NaBe4SbO7 (P63mc): theory against experiment

Volume
- calculated, DFT-r2SCAN: 8.71 Å³/atom
- expt.: 8.89 Å³/atom (diffraction)

Density
- calculated, DFT-r2SCAN: 4.29 g/cm³
- expt.: 4.285 g/cm³ (swedenborgite, natural crystal, minor Ca, Mg, P)
- expt.: 4.29 g/cm³ (swedenborgite)
- expt.: 4.28 g/cm³ (swedenborgite, calculated from X-ray cell)